{"compound": "rocksalt HfN", "space_group": "Fm3̄m, #225", "method": "LDA", "DOS within ~0.2 eV of EF [states/eV per atom]": 0.292, "average Fermi velocity [10⁵ m/s]": 11.28, "VRH shear modulus G [GPa]": 180.9, "E_VRH [GPa]": 454.4, "elastic stiffness coefficient c11 [GPa]": 697.5, "elastic stiffness coefficient c12 [GPa]": 116.6, "experiment": "shear modulus 174 GPa (rock salt), Young's modulus 411 GPa (rock salt), C11 679 GPa (295 K, neutron scattering), C12 119 GPa (rock salt)"}
{"compound": "Si₂N₂O", "space_group": "Cmc2₁, #36", "system": "(001) in-plane biaxial strain of +3%, no out-of-plane cell relaxation", "method": "PBEsol", "frequency of the lowest Γ-point optical mode (negative values denote imaginary frequencies) [1/cm]": 184.9}
{"compound": "InGa2As2Sb", "space_group": "Imm2", "system": "-2% biaxial strain in the (001) plane", "method": "PBEsol", "frequency of the lowest Γ-point optical mode (negative values denote imaginary frequencies) [1/cm]": 39.33}
{"compound": "Ga₅AlP₃As₃", "space_group": "Pmm2, #25", "system": "[001] axis strained by +2%, remaining dimensions unchanged", "method": "PBEsol", "calculated direct gap Eg,dir [eV]": 1.072}
{"compound": "CdZn2O3", "space_group": "P3m1", "method": "MACE-MPA-0 (machine-learned potential)", "volume per atom [Å³ per atom]": 13.8}
{"compound": "calcite-type FeCO₃", "system": "(0001) in-plane biaxial strain of +1.6%, no out-of-plane cell relaxation", "method": "PBE", "magnetic moment [μ_B/atom]": 0.80}
{"compound": "SnP₂S₆", "system": "freestanding sheet, in-plane εxx = εyy = +4%", "method": "PBE", "calculated direct gap Eg,dir [eV]": 1.459}
{"compound": "InGaS₃", "space_group": "R3c, #161", "system": "-3% isotropic strain within the (0001) plane", "method": "SevenNet-l3i5+D3(BJ) (machine-learned potential)", "E_strained − E_unstrained [meV atom⁻¹]": 21.17, "mean in-plane stress σ∥ (positive = tensile) [GPa]": -5.745}
{"compound": "ZrPtS4", "system": "sheet", "method": "PBEsol", "lattice parameter a [Å]": 3.586, "b lattice parameter [Å]": 5.816, "average nearest-neighbor distance [Å]": 2.434, "geometric thickness (center to center of the outermost atoms) [Å]": 3.000, "shortest Zr nearest-neighbour distance [Å]": 2.545, "maximum first-shell Zr–neighbour separation r_max [Å]": 2.554}
{"compound": "ordered Ta₀.₅Nb₀.₅As₀.₅P₀.₅", "space_group": "Imm2, #44", "system": "+1% isotropic strain within the (100) plane", "method": "LDA+SOC", "remark": "doubtful: the k-mesh, or the interpolation on it, may be too coarse", "DOS within ~0.2 eV of EF [states/eV per atom]": 0.150}
{"compound": "Ag₂ZnPbS₄", "space_group": "I4̄2m, #121", "method": "PW91", "remark": "doubtful: it includes the strain energy of another functional's geometry", "formation energy [eV atom⁻¹]": -0.28}
{"compound": "Cs₂KMn₂O₄", "space_group": "Cmcm, #63", "method": "PBE+U", "volume per atom [Å³ per atom]": 22.2}
{"compound": "AuTlO₂", "space_group": "R3̄m, #166", "method": "PBEsol", "DOS within ~0.2 eV of EF [states/eV per atom]": 0.325, "average Fermi velocity [10⁵ m/s]": 3.263}
{"compound": "ordered Cd₀.₅Hg₀.₅Te", "space_group": "R3m, #160", "system": "[0001] axis strained uniaxially by +3%", "method": "PBEsol", "E_strained − E_unstrained [meV atom⁻¹]": 4.925, "tension-positive uniaxial stress [GPa]": 1.619}
{"compound": "MoSTe", "system": "freestanding sheet, in-plane εxx = εyy = -1%", "method": "r2SCAN", "remark": "doubtful", "CBM depth below vacuum [eV]": 3.34}
{"compound": "W2MoSi6", "space_group": "C222", "system": "-0.5% biaxial strain in the (001) plane", "method": "rev-vdW-DF2", "E_strained − E_unstrained [meV atom⁻¹]": 0.921, "mean in-plane stress σ∥ (positive = tensile) [GPa]": -2.100}
{"compound": "VAl₃O₆", "space_group": "R3, #146", "method": "PBE", "remark": "doubtful: the gap is so narrow that the bands may be crossed or inverted", "calculated band gap [eV]": 0.05}
{"compound": "Cu₂ZnTiS₄", "space_group": "I4̄2m, #121", "method": "PET-OMAD-S (machine-learned potential)", "frequency of the lowest Γ-point optical mode (negative values denote imaginary frequencies) [1/cm]": 68.71}
{"compound": "HfSnS₄", "space_group": "P2/m, #10", "method": "PBE+D3(BJ)", "formation energy [eV atom⁻¹]": -1.05}
{"compound": "V₂W₂CN₃", "space_group": "Pmm2, #25", "system": "+2% isotropic strain within the (001) plane", "method": "PBEsol", "DOS within ~0.2 eV of EF [states/eV per atom]": 0.307, "E_strained − E_unstrained [meV atom⁻¹]": 18.48, "mean in-plane stress σ∥ (positive = tensile) [GPa]": 15.76}
{"compound": "hexagonal GaS", "method": "HSE06@PBE", "calculated direct gap Eg,dir [eV]": 2.555, "experiment": "smallest direct gap 3.05 eV (hexagonal)"}
{"compound": "HfZrTe2Se2", "system": "sheet, +1.6% biaxial strain in its plane", "method": "WC", "remark": "doubtful", "E_strained − E_unstrained [meV atom⁻¹]": 5.081}
{"compound": "rocksalt LiCl", "space_group": "Fm3̄m, #225", "method": "GW (G0W0@LDA)", "calculated band gap [eV]": 9.19, "experiment": "optical gap 8.6 eV (lowest absorption peak)"}
{"compound": "CoNi₃", "space_group": "Cmmm, #65", "method": "PBEsol", "magnetic moment [μ_B/atom]": 0.88, "experiment": "Co0.25Ni0.75 (alloy, fcc, Fm-3m): saturation moment per atom 0.876 μB (298 K)"}